First-principles data

Q: What does DFT (PBEsol) give for BaHfAs2O8 (C2/m) (at 4 GPa)?
A: The calculated direct band gap is 4.020 eV.

Q: What does DFT-LDA give for ScMoN3 (Ama2) (+4.5% biaxial strain in the (100) plane, other dimensions held)?
A: The calculated direct band gap is 1.316 eV.

Task: estimate the DD-r2SCANH result for MgZnSe2 (#160) (at 3 GPa).
Answer: calculated direct band gap 3.479 eV

Q: What does r2SCANh give for RbAg2RhF6 (#148) ((11-20) biaxial strain, ε = -0.8%)?
A: The calculated direct band gap is 3.420 eV.

Q: What does DSH give for Mg2Cd3S4Se (R3m) (-1.5% biaxial strain in the (10-10) plane)?
A: The calculated direct band gap is 2.737 eV.

Q: What does HSE06 hybrid DFT give for B1 CdO ((110) biaxial strain, ε = -1.5%)?
A: The calculated direct band gap is 2.257 eV, the energy relative to the unstrained structure is 4.052 meV per atom and the average in-plane stress (tensile positive) is -3.340 GPa.
When CdO (Fm-3m) is measured, the smallest direct gap is 2.22 eV (polycrystal, optical, degenerate n-type, annealed at 800 C, Burstein-shifted, photocurrent spectroscopy).

Q: What does HSE06 hybrid DFT give for Ga2Al3P5 (Cm) (on the lattice of Ga2Al3As5)?
A: The calculated direct band gap is 2.509 eV.

Q: What does B3PW91 give for B20 RuGe (#198) (remark: doubtful)?
A: The calculated direct band gap is 1.088 eV.
Experiment gives it a band gap of 0.15 eV (B20 cubic, ceramic, electrical resistivity).

Task: estimate the DD-RSH-CAM result for SO3 (#14) ([001]–[010] shear strain: +3%).
Answer: calculated direct band gap 11.01 eV

Task: estimate the HSE06+D3(BJ) result for Lu2IClBr4 (#1) (in the In2IClBr4 lattice).
Answer: calculated direct band gap 4.230 eV

Q: What does LDA+SOC give for ScKSe2 (#160)?
A: The calculated direct band gap is 1.355 eV.

Q: What does r2SCANh give for Al3B2As5 (#160) ((10-10) biaxial strain, ε = -2.4%)?
A: The calculated direct band gap is 1.094 eV, the energy relative to the unstrained structure is 15.12 meV per atom and the average in-plane stress (tensile positive) is -5.441 GPa.

Q: What does revPBE0 give for MgScIrGe (#216)?
A: The calculated direct band gap is 1.906 eV.

Task: estimate the SCAN0 result for GaAl5P3As3 (#25).
Answer: calculated direct band gap 2.820 eV

Task: estimate the MS0 result for MgBeGe2P4 (#82) ((110) biaxial strain, ε = +1%).
Answer: calculated direct band gap 1.825 eV

Task: estimate the HSE06 hybrid DFT result for B2PAs (#26) ((001) biaxial strain, ε = +1.2%).
Answer: calculated direct band gap 1.708 eV, energy relative to the unstrained structure 4.889 meV per atom and average in-plane stress (tensile positive) 5.084 GPa